Simulation summary

GW (G0W0@PBE) predicts that PtK₂SeS (Pmmm) (-2.4% biaxial strain in the (001) plane) has a calculated bandgap energy of 2.4 eV.
r²SCAN+rVV10 predicts that h-BN (P63/mmc) (-1.5% biaxial strain in the (0001) plane) has a conduction-band effective mass of 0.54 m0.
r2SCAN gives Zn₂CdMg₂O₅ (R3m) a calculated minimum vertical band gap of 1.042 eV.
PBEsol+D3(BJ) predicts that AlPN₂ (P-6m2) (remark: doubtful) has an average vF of 4.854 10⁵ m/s.
revPBE gives SiSn (Cm) a calculated bandgap energy of 0.0 eV.
RPBE gives SnCsI₂Br perovskite (P4/mmm) (remark: doubtful: it includes the strain energy of another functional's geometry) a formation enthalpy of -1.1 eV/atom.
HSE06@PBE predicts that AlGa₂P₂As (P3m1) (-1% uniaxial strain along [1-100]) has a calculated bandgap energy of 2.0 eV.
vdW-DF-cx predicts that Sb2SSe2 (P3m1) (at 3 GPa) has an atomic volume of 25 Å³ per atom.
PBEsol gives rhombohedral yttrium oxyfluoride (R-3m) (started as R-3m) an atomic volume of 13 Å³ per atom. In the lab, YOF (R-3m) shows a volume of 13.10 Å³/atom (diffraction).
vdW-DF gives LiMgH2 (P4/mmm) (on the lattice of LiZnH2) a mean density of states in a window of roughly ±0.2 eV centred on EF of 0.207 states/eV per atom and an average vF of 6.492 10⁵ m/s.
PET-OMat-S (machine-learned potential) gives Pb2SiGe3 (Cm) an atomic volume of 29 Å³ per atom.
WC gives silver aluminate (R-3m) a calculated bandgap energy of 0.9 eV. In experiments on it, the band gap is 3.2 eV (3-layer polytype, powder, diffuse reflectance).